Computed values

Crystal; Symmetry; Case; Functional; Remark; Result; measured
LaRh3Ga2; P6/mmm; (0001) in-plane biaxial strain of -2%; MACE-MPA-0 (machine-learned potential); -; "energy relative to the unstrained cell 10.74 meV/atom; mean in-plane stress, positive in tension -5.016 GPa"; -
α-trilithium antimonide; -; -; GW (G0W0@PBEsol); -; calculated smallest direct gap 2.542 eV; Li3Sb (Fm-3m): smallest direct gap = 3.1 eV (film, optical)
HfGeSiO6; P2; -; DFT (PBEsol); -; volume 18.0 Å³/atom; -
WTeO6; Pmma; -; DFT (r2SCAN); -; volume 13.5 Å³/atom; -
NbGeC2; P3m1; -; MACE-MPA-0 (machine-learned potential); -; bulk modulus 177 GPa; -
YIn3; Pm-3m; at 10 GPa; DFT (PBEsol); -; density of states within about 0.2 eV of the Fermi level 0.428 states/eV per atom; -
Na2TiMoO6; R3; +3% biaxial (0001) strain at constant perpendicular cell length; DFT (LDA); -; mean electron effective mass 1.00 m_e; -
PbHg3Se2Te2; Cm; -; PW91; doubtful: it includes the strain energy of another functional's geometry; formation energy -0.20 eV/atom; -
rocksalt hafnium(III) nitride; Fm-3m; -; DFT (LDA); -; formation energy -2.14 eV/atom; formation enthalpy = -1.912 eV/atom (cubic, 298 K)
CuGaI4; P2/m; at 6 GPa; PET-OMat-S+D3(BJ) (machine-learned potential); -; volume 25.7 Å³/atom; CuGaI4 (I-4) at ambient pressure: volume = 35.91 Å³/atom (diffraction)
LiDySe2; R-3m; -; DFT (PBEsol); -; "mean Fermi velocity 0.554 10⁵ m/s; spin polarisation near the Fermi level -98.13 %; largest spin moment on one atom 4.734 μB"; -
HfTa4NbC6; P3m1; -; DFT (PBEsol); -; volume 11.2 Å³/atom; -